Calculated properties

Within DFT-PBE, NbSiC2 (P3m1) (-1.2% biaxial strain in the (11-20) plane) is found to have a density of states within about 0.2 eV of the Fermi energy of 0.234 states/eV per atom, an energy relative to the unstrained structure of 4.442 meV/atom and a mean in-plane normal stress in the tension-positive convention of -4.856 GPa. Ba2ZrTiO6 (P4/mmm, tetragonal) (at p = 6 GPa) was studied in DFT-PBEsol, where its electron effective mass m* equals 0.65 m0. 3C-carborundum (at p = 2 GPa) was studied in DFT-PBE, where its low-frequency dielectric constant equals 10.3. Experiment gives SiC (3C, F-43m) at ambient pressure a static permittivity of 9.7 (298 K). Within PET-OMAD-S (machine-learned potential), Lu3ZrN4 (Pm-3m) is found to have a mean atomic volume of 12.4 Å3/atom. IrNi3GeSi3 (Pm, monoclinic) ((001)-plane biaxial strain: +1.5%, cell clamped out of plane) was studied in PET-MAD-S 1.6 (machine-learned potential), where its energy relative to the unstrained structure equals 6.842 meV/atom and its mean in-plane normal stress in the tension-positive convention equals 5.453 GPa. FeSeO4 (Cmcm) was studied in DFT-PBEsol (remark: not the ground state; without LO-TO splitting), where its highest-frequency Γ mode without LO–TO splitting equals 742 cm^-1. Within DFT-PBEsol, WMo3C4 (P6_3/mmc, hexagonal) ((0001)-plane biaxial strain: +2.4%, cell clamped out of plane) is found to have a density of states within about 0.4 eV of the Fermi energy of 0.370 states/eV per atom, an energy relative to the unstrained structure of 28.25 meV/atom and a mean in-plane normal stress in the tension-positive convention of 17.46 GPa. Within SCAN, Sn2CGe (P3m1) (remark: doubtful) is found to have a density of states within about 0.2 eV of the Fermi energy of 0.113 states/eV per atom. Within PET-OMat-S (machine-learned potential), Co2WMoO8 (P2) (-1.2% uniaxial strain along [100]) is found to have an energy relative to the unstrained structure of 0.701 meV/atom and a σ (uniaxial, tension positive) of -1.645 GPa. HfZr2O6 (P-3m1) was studied in DFT (r2SCAN), where its mean atomic volume equals 10.9 Å3/atom. Pd3In4Sn (P4mm, tetragonal) was studied in PBE+D3(BJ) (remark: doubtful), where its density of states within about 0.2 eV of the Fermi energy equals 0.395 states/eV per atom. Within PBEsol+D4, strontium acetylide-I (-1.5% uniaxial deformation along [110]) is found to have a mean atomic volume of 18.0 Å3/atom. In the lab, unstrained SrC2 (I4/mmm) shows a volume of 19.09 Å³/atom (diffraction).